Simulation summary

Formula; Symmetry; Theory; Result; measured
ordered Ga0.5Al1.5O3; No. 4; HSE06; "calculated smallest valence-to-conduction band separation at the same k-point 6.36 eV; calculated energy gap including spin-orbit interaction 6.34 eV"; Ga0.5Al1.5O3 (alloy, R-3c): band gap = 7.88 eV (film, XPS energy-loss onset)
ordered InSb0.5As0.5; No. 122; HSE06; "calculated smallest valence-to-conduction band separation at the same k-point 0.32 eV; calculated energy gap including spin-orbit interaction 0.14 eV"; InSb0.5As0.5 (alloy, zinc blende, F-43m): band gap = 0.11 eV (film, 5 K, magneto-infrared transmission)
N2 Ti1 Zn1; No. 6; HSE06; calculated smallest valence-to-conduction band separation at the same k-point 2.75 eV; -
Be2 Hg1 S5 Zn2; No. 4; HSE06; calculated smallest valence-to-conduction band separation at the same k-point 3.36 eV; -
CdIn2S4; Imma; HSE06; "calculated smallest valence-to-conduction band separation at the same k-point 1.24 eV; calculated energy gap including spin-orbit interaction 1.22 eV"; CdIn2S4 (Fd-3m): smallest direct gap = 2.5 eV (300 K, reflectivity), band gap = 2.35 eV (single crystal, room-temperature optical absorption)
Ca2 O5 Sc2; No. 164; HSE06; calculated smallest valence-to-conduction band separation at the same k-point 5.32 eV; -
Cu1 O24 Sc4 Ta7; No. 3; HSE06; "calculated smallest valence-to-conduction band separation at the same k-point 2.66 eV; calculated energy gap including spin-orbit interaction 2.46 eV; calculated density 7.50 g/cm^3; E_hull (compound itself excluded from the hull) 21 meV atom⁻¹"; -
Hf1 O2; No. 164; HSE06; "calculated smallest valence-to-conduction band separation at the same k-point 6.56 eV; calculated energy gap including spin-orbit interaction 6.12 eV"; "Hf1 O2 (monoclinic, P21/c): band gap = 5.8 eV; Hf1 O2 (phase not stated): smallest direct gap = 5.9 eV"
BaAl2ON2; Pca21; HSE06; calculated smallest valence-to-conduction band separation at the same k-point 2.59 eV; -
ordered Na0.2Li0.8H; No. 166; HSE06; calculated smallest valence-to-conduction band separation at the same k-point 4.51 eV; -
O13 Si4 V2; No. 5; r2SCAN+U; calculated smallest valence-to-conduction band separation at the same k-point 3.93 eV; -
Br6 Cs2 Na1 Y1; No. 87; HSE06; calculated smallest valence-to-conduction band separation at the same k-point 5.51 eV; -